α-V2O5 (Pmmn), (100) surface, 3.5 Å film | GGA-PBEsol | theoretical band gap: 2.44 eV; vs measured: bulk V2O5 (orthorhombic alpha-V2O5, Pmmn): optical gap = 2.47 eV (powder, UV-Vis absorption)